Computed values

Q: What does SOGGA give for Sr2ScTaO6 (space group No. 123)?
A: The bulk modulus is 165 GPa.

Task: estimate the DFT-LDA result for HfZrSn2S8 (space group C2/m) (remark: doubtful: it includes the strain energy of another functional's geometry).
Answer: energy of mixing from ZrSnS4 and HfSnS4 in the P2/m structure 0.168 meV/atom

Task: estimate the HSE06 hybrid DFT result for MgCd2Zn3S6 (space group No. 156).
Answer: electron effective mass 0.20 m_e

Task: estimate the HSE06 hybrid DFT result for TiNb3 (space group No. 129).
Answer: density of states within about 0.2 eV of the Fermi level 1.262 states/eV per atom

Q: What does LAK give for VRh2Pt (space group No. 123)?
A: The volume is 14.4 Å³/atom.

Q: What does HSE06 hybrid DFT give for In2AgZn (space group P4mm) (remark: doubtful: it includes the strain energy of another functional's geometry)?
A: The formation energy is 0.03 eV/atom.

Task: estimate the PET-OMAD-S (machine-learned potential) result for K4SeS3 (space group No. 156).
Answer: bulk modulus 17 GPa

Task: estimate the r2SCAN meta-GGA result for Sr2Pt3Zn (space group No. 166).
Answer: density of states within about 0.4 eV of the Fermi level 0.329 states/eV per atom and highest zone-centre vibration of the computed cell 194.8 cm⁻¹

Q: What does DFT-LDA give for Tl2HSI (space group No. 99)?
A: The formation energy is -0.47 eV/atom.

Task: estimate the TPSSh result for MgZnSeTe (space group No. 9).
Answer: calculated band gap 2.66 eV

Task: estimate the r2SCAN meta-GGA result for Ga3Al2N4P (space group No. 8) (biaxially strained by -2% in the (010) plane).
Answer: lowest optical phonon at the zone centre (negative if imaginary) 109.6 cm⁻¹

Task: estimate the HSE06 hybrid DFT result for Ta2V4N3 (space group No. 12).
Answer: bulk modulus 301 GPa

Task: estimate the rev-vdW-DF2 result for 1T-HfS2 (space group P-3m1) (at 3 GPa).
Answer: volume 20.6 Å³/atom

Task: estimate the PET-OMat-S+D3(BJ) (machine-learned potential) result for RbBaSb (space group P4/nmm) (remark: without LO-TO splitting).
Answer: highest zone-center phonon 104 cm-1

Q: What does Stillinger-Weber (force field) give for Hg3ZnS4 (space group No. 121)?
A: The lowest optical phonon at the zone centre (negative if imaginary) is 79.26 cm⁻¹.

Q: What does DFT (PBEsol) give for Zr4CN3 (space group No. 166)?
A: The lowest optical phonon at the zone centre (negative if imaginary) is 126.0 cm⁻¹.

Q: What does MACE-MPA-0 (machine-learned potential) give for Ba2CdO3 (space group No. 71)?
A: The formation energy is -2.12 eV/atom.

Task: estimate the rVV10 result for Sn3TeSe8 (space group No. 166).
Answer: volume 27.8 Å³/atom

Q: What does Stillinger-Weber (force field) give for Cd3Zn2Se3Te2 (space group No. 8)?
A: The volume is 27.9 Å³/atom.

Task: estimate the DFT (PBEsol) result for zircon-type CaCrO4.
Answer: formation energy -2.45 eV/atom
In experiments on it, the formation enthalpy is -1379 kJ/mol, or -2.382 eV/atom (298.15 K).

Q: What does HSE06 hybrid DFT give for ZnPb2Sn2Te5 (space group No. 44)?
A: The formation energy is -0.32 eV/atom.

Task: estimate the r²SCAN-L result for HfTi3P4 (space group No. 221) (fixed HfZr3P4 cell).
Answer: density of states within about 0.2 eV of the Fermi level 0.795 states/eV per atom

Task: estimate the AM05 result for A15 V3Si (space group Pm-3n).
Answer: density of states within about 0.2 eV of the Fermi level 1.554 states/eV per atom

Q: What does DFT (PBEsol) give for LuHfNbO6 (space group No. 163)?
A: The elastic constant C33 is 177.9 GPa, the elastic constant C44 is 88.65 GPa, the Poisson's ratio (Hill average) is 0.288, the longitudinal speed of sound in a polycrystal is 5.871 km/s, the transverse speed of sound in a polycrystal is 3.203 km/s and the elastic Debye temperature is 456.4 K.

Q: What does DFT (PBEsol) give for Pd5AuAg2 (space group No. 10)?
A: The lowest optical phonon at the zone centre (negative if imaginary) is 59.64 cm⁻¹.

Task: estimate the r2SCAN meta-GGA result for Cd2Mg2SSe3 (space group No. 38).
Answer: electron effective mass 0.18 m_e

Q: What does DFT-LDA give for Pb3ZnSe3Te (space group No. 160) (remark: doubtful: it includes the strain energy of another functional's geometry)?
A: The formation energy is -0.37 eV/atom.

Task: estimate the HSE06 hybrid DFT result for B19 MoIr (space group Pmma) (-2% uniaxial strain along [001]).
Answer: volume 14.3 Å³/atom
Experiment gives unstrained MoIr (Pmma) a volume of 14.64 Å³/atom (diffraction).

Task: estimate the HSE06 hybrid DFT result for Ti2Ru3In (space group P4/mmm).
Answer: formation energy -0.76 eV/atom

Task: estimate the r2SCAN meta-GGA result for Zr2AgAs4 (space group No. 115).
Answer: lowest optical phonon at the zone centre (negative if imaginary) 60.57 cm⁻¹

Task: estimate the r²SCAN+rVV10 result for PbNb2O6 (space group No. 12) (biaxially strained by -3% in the (001) plane).
Answer: energy relative to the unstrained cell 15.83 meV/atom and mean in-plane stress, positive in tension -5.707 GPa

Q: What does vdW-DF give for SrRuZn (space group No. 187)?
A: The lowest optical phonon at the zone centre (negative if imaginary) is 108.8 cm⁻¹.